DFT results

At the EAM (force field) level, MoNi3 intermetallic [I4/mmm] (on the lattice of MoPt3) (remark: without LO-TO splitting) shows a highest Γ-point phonon frequency of 154 1/cm. At the DFT (LDA) level, zincblende GaAs [F-43m] shows a calculated E_g^dir of 0.453 eV. Experiment gives GaAs (F-43m) a band gap of 1.42 eV (300 K, bulk). According to DFT-PBEsol, the yttrium palladium aluminum silicide Y3PdAl3Si2 [P-62m] has a lowest zone-center optical phonon frequency (negative if imaginary) of 121.7 1/cm, an e-ph resistivity at 300 K (I ∥ ab) of 43.42 micro-ohm cm, a c-axis resistivity due to electron-phonon scattering at 300 K of 60.86 micro-ohm cm, an electron-phonon coupling strength λ of 0.503 and an average distance an electron travels between collisions at 300 K of 5.983 nm. At the DFT-PBEsol level, ordered KNa0.5Li0.5Te [P-4m2] shows a calculated E_g^dir of 2.220 eV. At the DFT-r2SCAN level, In2Ga2AlP5 [Imm2] shows a V/N of 22.4 Å³ per atom. At the SCAN level, TiCuCoAl intermetallic [F-43m] (on the lattice of TiIrCoAl) shows a N(E) within ~0.2 eV of E_F of 0.457 states/eV per atom, a mean Fermi speed of 3.943 10⁵ m/s, a spin polarisation in the vicinity of the Fermi level of -41.19 % and a max. atomic spin moment m_s of 1.507 μ_B. According to DFT (LDA), the strontium hafnium fluoride SrHfF6 [Fm-3m] (remark: doubtful) has a directionally averaged hole effective mass (harmonic mean) of 5.884 m₀. According to DFT-r2SCAN, In3AlN3As [Pmm2] (remark: without LO-TO splitting) has a highest Γ-point phonon frequency of 552 1/cm. According to DFT-PBEsol, the barium silver arsenide Ba2AgAs [R-3m] has an electron effective mass of 0.27 m₀. At the PET-OMAD-S (machine-learned potential) level, rocksalt MgO shows a G_VRH of 126.8 GPa, an aggregate Young's modulus Y (VRH) of 302.3 GPa, a single-crystal elastic constant C11 of 295.9 GPa, a single-crystal elastic constant C12 of 97.24 GPa, a single-crystal elastic constant C44 of 149.3 GPa and a ν (Hill average) of 0.192. As measured, it has a shear modulus of 131 GPa, a Young's modulus of 305 GPa (ceramic), a C11 of 286 GPa (periclase, single crystal, 298 K), a C12 of 95.6 GPa (periclase), a C44 of 155.8 GPa (293 K) and a Poisson's ratio of 0.18 (cubic). At the DFT-r2SCAN level, WZn7 intermetallic [Fm-3m] shows an intrinsic resistivity at 300 K of 13.4 micro-ohm cm. At the mBEEF level, ScZnIn2 intermetallic [P4/mmm] shows a calculated bandgap of 0.00 eV. At the DFT-r2SCAN level, Cd2PbS2Te [P3m1] shows a directionally averaged hole effective mass (harmonic mean) of 0.349 m₀. At the DFT-r2SCAN level, TiAgGa intermetallic [Amm2] (on the lattice of ScAgGa) shows a N(E) within ~0.4 eV of E_F of 0.825 states/eV per atom, a Drude ħω_p (rms average over x, y and z) of 3.447 eV and a direction-averaged ρλ of 14.20 10⁻¹⁶ Ω m². According to DFT-r2SCAN, ZnS [P63mc] (+3% biaxial strain in the (0001) plane, other dimensions held) (remark: without LO-TO splitting) has a highest Γ-point phonon frequency of 325 1/cm. In the lab, unstrained ZnS (F-43m) shows a highest zone-centre phonon of 276.9 cm⁻¹ (inelastic neutron scattering at room temperature). According to DFT-PBEsol, CaP2O6 [C2/m] has an electron effective mass of 0.51 m₀. According to DFT-r2SCAN, the rubidium zinc phosphide RbZnP [P4/nmm] (remark: doubtful) has a directionally averaged hole effective mass (harmonic mean) of 0.503 m₀. According to DFT-r2SCAN, the zirconium boride Zr2B [R3m] (remark: without LO-TO splitting) has a highest Γ-point phonon frequency of 733 1/cm. At the optB86b-vdW level, ordered Zn0.5Cd0.5S0.5Se0.5 [Cm] (remark: doubtful: it includes the strain energy of another functional's geometry) shows a ΔH_mix relative to Cd2SSe (Cm) and Zn2SSe (Cm) of 9.456 meV per atom. At the DFT-PBEsol level, B3 CaSe shows a maximum zone-centre vibrational frequency of the computational cell of 223.8 1/cm. At the rVV10 level, the hafnium tin platinum sulfide Hf2Sn2PtS10 [P-3m1] shows a lowest zone-center optical phonon frequency (negative if imaginary) of 15.09 1/cm. At the HSE06+D3(BJ) level, the zirconium titanium tin sulfide ZrTiSnS6 [P3m1] shows an enthalpy of formation of -1.33 eV atom⁻¹. At the HSE12s level, Z-phase TaCrN [P4/nmm] shows a N(E) within ~0.2 eV of E_F of 0.279 states/eV per atom, a G_VRH of 219.6 GPa, an aggregate Young's modulus Y (VRH) of 542.6 GPa, a single-crystal elastic constant C11 of 719.1 GPa, a single-crystal elastic constant C12 of 254.4 GPa and a single-crystal elastic constant C13 of 151.4 GPa. According to MACE-MPA-0 (machine-learned potential), the lithium lanthanum niobium oxide LiLa2NbO6 [R3] has a bulk modulus B_0 of 58 GPa.